When Li2EuGeS4 (space group I-42m, No. 121) is calculated with r2SCAN+U, with Eu²⁺ and U = 5 eV, the band gap with the 4f electrons by r2SCAN+U is 2.22 eV.
When YMoN3 (space group Pnma) is calculated with DFT (r2SCAN), the calculated band gap is 1.8 eV.
We ran DFT-PBE on thallium(I) bromide (space group P4/nmm, No. 129) and found that its energy of formation is -0.8 eV/atom. In experiments on TlBr (Pm-3m), the formation enthalpy is -41.2 kcal/mol, or -0.893 eV/atom (298 K).
We ran DFT-PBE on Cs2MoO4 (space group C2/m) and found that its volume is 24 Å³/atom. In experiments on Cs2MoO4 (Pnma), the volume is 23.15 Å³/atom (diffraction).
We ran hybrid DFT (HSE06) on BiRuI (space group P2_1/m, No. 11) and found that its calculated band gap is 0.1 eV.
We ran hybrid DFT (HSE06) on TlLu(PO4)2 (space group C2/m) and found that its calculated band gap is 4.0 eV.
We ran DFT (r2SCAN) on Li2Mn3O4 (space group P-4, No. 81) and found that its net moment is 0.0 μB/atom.
We ran G0W0 with spin-orbit coupling on LuWN3 (space group Pna2_1, No. 33) and found that its calculated band gap is 2.0 eV.
When K4CuO2I2 (space group Fmmm, No. 69) is calculated with r2SCAN+rVV10, the largest atomic moment is 0.59 μB, the magnetisation is 0.00 T and the lead of parallel spins over the best other order is -8.1 meV per magnetic atom.
We ran DFT-PBE on Na2PdPb (space group F-43m, No. 216) and found that its net moment is 0.0 μB/atom.
When thulium nickel borocarbide (space group I4/mmm, No. 139) is calculated with DFT-PBE, the density is 8.28 g/cm³, the energy above competing phases is -28 meV/atom and the states at Fermi level is 0.58 per eV per atom.
When W2Re3B2 (space group C2/c, No. 15) is calculated with DFT (r2SCAN), the density is 18.10 g/cm³, the energy above competing phases is 44 meV/atom, the cohesive energy is 7.50 eV/atom and the states at Fermi level is 0.38 per eV per atom.
When Na2BaMnV2O8 (space group P-3, No. 147) is calculated with DFT (r2SCAN), the largest atomic moment is 4.08 μB, the magnetisation is 0.00 T and the lead of parallel spins over the best other order is -1 meV per magnetic atom.
When CuTaS3 (space group Cmcm) is calculated with DFT (r2SCAN), the volume is 17 Å³/atom. Experimentally, CuTaS3 (Pnma) has a volume of 19.80 Å³/atom (diffraction).
We ran G0W0 with the Bethe-Salpeter equation (from r2SCAN) on LiLa2TaO6 (space group C2/m) and found that its energy of the lowest direct exciton by G0W0 and the Bethe-Salpeter equation is 5.74 eV and its calculated binding energy of the exciton that the optical gap counts is 0.46 eV.
We ran DFT-PBE on NaCuMnSe2 (space group P2_1/m, No. 11) and found that its net moment is 0.0 μB/atom.